Calculated properties

Ti5In (P-62m), +1% biaxial strain in the (0001) plane; HSE06 (remark: without LO-TO splitting); ω_max(Γ): 264 cm-1
Ga2AlBSb4 (P-42m); TASK; electron band mass: 0.18 m_0
Sc4AgAl3 (I4/mmm); r²SCAN-L; DOS within ~0.2 eV of EF: 0.643 states/eV per atom
BiGaSb2S6 (#160); HSE06+D3(BJ); theoretical band gap: 0.77 eV
NaNbO2 (#160); PBEsol; Debye temperature derived from elastic moduli: 619.1 K
ordered Ba0.25Sr0.75S (#123); PBEsol (remark: doubtful); electron band mass: 0.42 m_0
SrMg5Pd2 (#71); PBEsol; DOS within ~0.4 eV of EF: 0.478 states/eV per atom
Na2Ni3 (#12); r²SCAN (remark: doubtful); frequency of the highest optical mode at Γ in the computed cell: 326.1 cm-1
In2GaN3 (P-3m1), -1% biaxial strain in the (0001) plane; HSE06@PBE; theoretical band gap: 1.54 eV
Ti2TaVC4 (P2/m); r²SCAN; DOS within ~0.2 eV of EF: 0.363 states/eV per atom
ordered Hf1.5Ti0.5CSi (#156); r²SCAN; ρ: 9.286 g/cm3; avg. NN distance rNN: 2.360 Å; unit cell dimension a: 3.220 Å; c-axis length: 13.21 Å; average nearest-neighbor distance at the 3-coordinate Ti site: 2.175 Å
ZnIn2SnN4 (#82); HISS; volume per atom: 14.1 A^3/atom
In3PSb2 (#44); r²SCAN (remark: doubtful: the gap is so narrow that the bands may be crossed or inverted); theoretical band gap: 0.08 eV
In2Al4P3As3 (P3m1); PBEsol; B0: 72 GPa
Na2N3I (#127); HSE06; formation enthalpy: -0.46 eV/atom
In4SbBi3 (#215); PBEsol (remark: without LO-TO splitting); ω_max(Γ): 158 cm-1
LaThN2I (#11), pressurized to 3 GPa; r²SCAN+SOC; volume per atom: 24.6 A^3/atom
Cd2ZnSe3 (P3m1), on the lattice of Cd2ZnS3; mTASK; theoretical band gap: 2.50 eV [measured: unstrained Cd2ZnSe3 (alloy, P63mc): band gap 1.99 eV (295 K, photoluminescence)]
TaIrRhNi (Pmmm); PBEsol; B0: 294 GPa
Li2SiS3 (#9); HSEsol+SOC (remark: doubtful); hole effective mass mh* harmonically averaged over directions: 1.946 m_0
CdInPS (R3m); PBEsol; lowest Γ-point phonon frequency excluding acoustic modes (imaginary reported as negative): 45.94 cm-1
ordered Cu2MgSi0.5Ge0.5S4 (#6); HSE06; lowest Γ-point phonon frequency excluding acoustic modes (imaginary reported as negative): 59.63 cm-1
TiNiSi4 (P4/mmm), -0.8% biaxial strain in the (100) plane; r²SCAN; resistivity ρ at 300 K: 15.7 μΩ·cm
HfRu4Zn2Ge (#123); r²SCAN; resistivity ρ at 300 K: 22.3 μΩ·cm
BaCa2PBi (#99); PBEsol; elastic stiffness constant C33: 27.34 GPa; elastic stiffness constant C44: 8.53 GPa; Poisson's ratio from the Hill-averaged bulk and shear moduli: 0.298; longitudinal acoustic velocity (polycrystalline average): 3.305 km s⁻¹; isotropic aggregate VS: 1.772 km s⁻¹; Debye temperature derived from elastic moduli: 176.6 K
HfNbMn2 (P4/mmm); vdW-DF; DOS within ~0.2 eV of EF: 0.768 states/eV per atom; mean Fermi speed: 3.707 10⁵ m/s; spin polarization around the Fermi energy: -32.02 %; largest atomic spin magnetic moment: 0.367 μB
LiSnAs (#166); rVV10; lowest Γ-point phonon frequency excluding acoustic modes (imaginary reported as negative): 50.74 cm-1
Mo3PtSe8 (#148); HSE06; theoretical band gap: 0.00 eV
KAg2AsCl6 (#148); HSE06; theoretical band gap: 4.27 eV
Ag2CuAsTe4 (#82), (110) plane strained biaxially by -1%; HSE06; volume per atom: 29.6 A^3/atom
InAl4N2P3 (#160); PET-OMat-S (machine-learned potential); formation enthalpy: -0.51 eV/atom
Ir4PdAuZn6 (#139), +2% [001] uniaxial strain; PET-MAD-S 1.6 (machine-learned potential); volume per atom: 14.0 A^3/atom